Calculated properties

* vanadium dioxide(M1) (space group P21/c, monoclinic), ISPIN = 1: r2SCAN density 4.74 g/cm³, cohesive energy 6.02 eV/atom [measured: VO2 (P21/c): density = 4.65 g/cm³ (specific gravity), cohesive energy = 5.96 eV per atom (heats of formation)]
* Ti9MoN10 (space group P4/m): r2SCAN magnetic moment 0.00 μB/atom
* BaPb2F6 (space group Immm, orthorhombic): r²SCAN+U density 6.79 g/cm³, energy above competing phases 4 meV/atom
* Ga4Al12As15Te (space group I-43m, cubic): r2SCAN magnetic moment 0.00 μB/atom
* Ag2Mg3Cd2I12 (space group P2/m, monoclinic), ion: Mn2+: a hybrid's calculation of manganese's light (HSE06 ΔSCF on r²SCAN+U's structure, scaled to measurement) energy of Mn²⁺'s emission 1.86 eV
* K6Fe6SnSi17O48 (space group P1, triclinic): r²SCAN+U shear modulus 23 GPa, Young's modulus 61 GPa
* SrMnSi (space group P4/nmm, tetragonal): r²SCAN+rVV10 bulk modulus 49 GPa
* NaGeSiN3 (space group P21, monoclinic): r²SCAN+rVV10 magnetic moment 0.00 μB/atom
* Hf12C8Sb8Te (space group R-3m, rhombohedral): r2SCAN magnetic moment 0.00 μB/atom
* Hf3Mo6C8 (space group P-31m): r2SCAN density 10.22 g/cm³, energy above competing phases 123 meV/atom, cohesive energy 7.07 eV/atom, states at Fermi level 0.60 per eV per atom
* CuPS3 (space group P42/mnm): r²SCAN+rVV10 density 3.11 g/cm³, energy above competing phases -6 meV/atom, cohesive energy 3.69 eV/atom
* LaCu3 (space group P21/m): r²SCAN+rVV10 magnetic moment 0.00 μB/atom